Calculated properties

DFT (r2SCAN) run on Sr2MgWO6 (I4/m), -3% biaxial strain in the (001) plane, other dimensions held (remark: without LO-TO splitting) finished: highest optical phonon frequency at Γ = 902 cm^-1 [experiment: unstrained Sr2MgWO6 (I4/m): highest zone-centre phonon = 857 cm⁻¹ (powder, Raman)]
DFT-PBE run on intermetallic PdNi (P-3m1, No. 164) finished: total magnetic moment per atom = 0.51 μB per atom
DFT-PBE run on GeSi2O6 (C2), +1% uniaxial strain along [001] finished: length of lattice vector a = 8.781 Å, unit-cell parameter b = 4.992 Å, lattice parameter c = 5.628 Å, crystal density = 3.026 g/cm^3, average nearest-neighbor distance = 1.645 Å, distance from germanium to the closest atom in its first coordination shell = 1.755 Å
LAK run on vanadium molybdenum phosphide VMoP2 (P3m1, No. 156) (remark: doubtful: it includes the strain energy of another functional's geometry) finished: formation energy per atom = -0.69 eV atom⁻¹